- orthorhombic RbBa₂TaO₅ (Immm, orthorhombic), on the lattice of RbSr2TaO5: r²SCAN lowest optical-branch frequency at the BZ center (negative for an imaginary mode) 81.47 cm-1, one-third of the trace of the high-frequency dielectric tensor 3.994, static refractive index n(0) averaged over directions 1.998
- orthorhombic CaIn₂O₄ (calcium indate) (Cmcm, orthorhombic): GW (G₀W₀@r²SCAN) calculated lowest direct band-gap energy E_dir 3.347 eV [lab value: CaIn2O4 (orthorhombic, Pnma): band gap = 3.88 eV (powder, diffuse reflectance)]
- trigonal TiPt₂S₂Se₄ (P3m1, trigonal), at 2 GPa: BEEF-vdW electronic density of states near the Fermi level (within about 0.2 eV) 0.230 states/eV per atom
- orthorhombic Na₂PbGeTe₂Se₂ (Fmm2, orthorhombic): GGA-PBEsol (remark: doubtful) ε(0) 30.1
- tetragonal CaZr₂Ni₂ (I4/mmm, tetragonal): r²SCAN density ρ 5.594 g/cc, average nearest-neighbour interatomic distance 2.634 Å, lattice parameter a 4.534 Å, length of lattice vector c 9.818 Å, mean distance d_avg of the 5 nearest atoms from the Ni site 2.552 Å
- tetragonal NiCuTe (P4/nmm, tetragonal): GGA-PBEsol bulk modulus B0 115 GPa
- Mg2Zn3Se4Te (R3m), -1.2% uniaxial strain along [1-100]: r²SCAN+D3(BJ) V/N 24.8 Å^3/atom
- tetragonal CaPdZn₆ (P4/mmm, tetragonal): HSE bulk modulus B0 60 GPa
- La6MoO12 (R-3), +1.5% biaxial strain in the (10-10) plane, other dimensions held: r²SCAN ε(0) 41.8
- trigonal TiPt₂Se₄Te₂ (P3̄m1, trigonal), -2% uniaxial strain along [11-20]: rVV10 V/N 23.8 Å^3/atom
- chalcostibite copper antimony disulfide: optB88-vdW formation energy per atom -0.43 eV per atom [lab value: formation enthalpy = -126.9 kJ/mol (powder, 298 K, EMF with a Cu+ solid electrolyte)]
- rhombohedral InGa₄P₅ (R3m, rhombohedral): SOGGA formation energy per atom -0.31 eV per atom
- Mg2Zn2S3Te (P3m1): PET-OMAD-S (machine-learned potential) GH 20.50 GPa, isotropic Young's modulus in the Voigt–Reuss–Hill (VRH) scheme 54.79 GPa, c11 82.46 GPa, c12 43.65 GPa, c13 37.03 GPa, c33 103.3 GPa
- trigonal MgCd₃Hg₂Te₆ (P3m1, trigonal), +1.2% uniaxial strain along [1-100]: GGA-PBEsol (remark: doubtful: the gap is so narrow that the bands may be crossed or inverted) calculated Eg 0.09 eV
- orthorhombic InGa₃Sb₂As₂ (Pmm2, orthorhombic): GGA-PBEsol electronic density of states near the Fermi level (within about 0.4 eV) 0.054 states/eV per atom, GH 31.46 GPa, isotropic Young's modulus in the Voigt–Reuss–Hill (VRH) scheme 79.44 GPa, highest Γ-point phonon frequency of the simulation cell 239.9 cm-1, mixing energy relative to InGa₃As₄ and InGa₃Sb₄ in the Pmm2 structure 26.02 meV/atom, Poisson's ratio from the Hill-averaged bulk and shear moduli 0.263
- rhombohedral CsLi₂Sb (R3̄m, rhombohedral): rMGGAC electron effective mass 0.36 m_0
- cubic LiTaPtHg (F4̄3m, cubic): r²SCAN V/N 16.0 Å^3/atom
- tetragonal CsRbCaCl₄ (I4mm, tetragonal): rSCAN formation energy per atom -2.45 eV per atom
- monoclinic Au₂HgGeS₂Se₂ (C2, monoclinic): GGA-PBEsol aggregate shear-wave velocity VS 1.050 km s⁻¹, Debye temperature ΘD from the average sound velocity 120.7 K
- tetragonal Zr₄NiCu (I422, tetragonal): MACE-MPA-0 (machine-learned potential) formation energy per atom -0.21 eV per atom
- orthorhombic NbSi (Cmcm, orthorhombic): r²SCAN+SOC electronic density of states near the Fermi level (within about 0.2 eV) 0.508 states/eV per atom, Fermi velocity averaged over the Fermi surface 5.455 10⁵ m/s
- rhombohedral Ga₅PAsSb₃ (R3m, rhombohedral), -1.6% biaxial strain in the (10-10) plane: PET-OMAD-S (machine-learned potential) lowest optical-branch frequency at the BZ center (negative for an imaginary mode) 32.03 cm-1
- TaRu7 (P-6m2): GGA-PBEsol electronic density of states near the Fermi level (within about 0.2 eV) 0.857 states/eV per atom, GH 138.1 GPa, isotropic Young's modulus in the Voigt–Reuss–Hill (VRH) scheme 361.8 GPa, c11 547.2 GPa, c12 215.3 GPa, c13 176.3 GPa
- cubic Co₃CdN (Pm3̄m, cubic): GGA-PBEsol magnetic moment per atom 0.60 Bohr magnetons per atom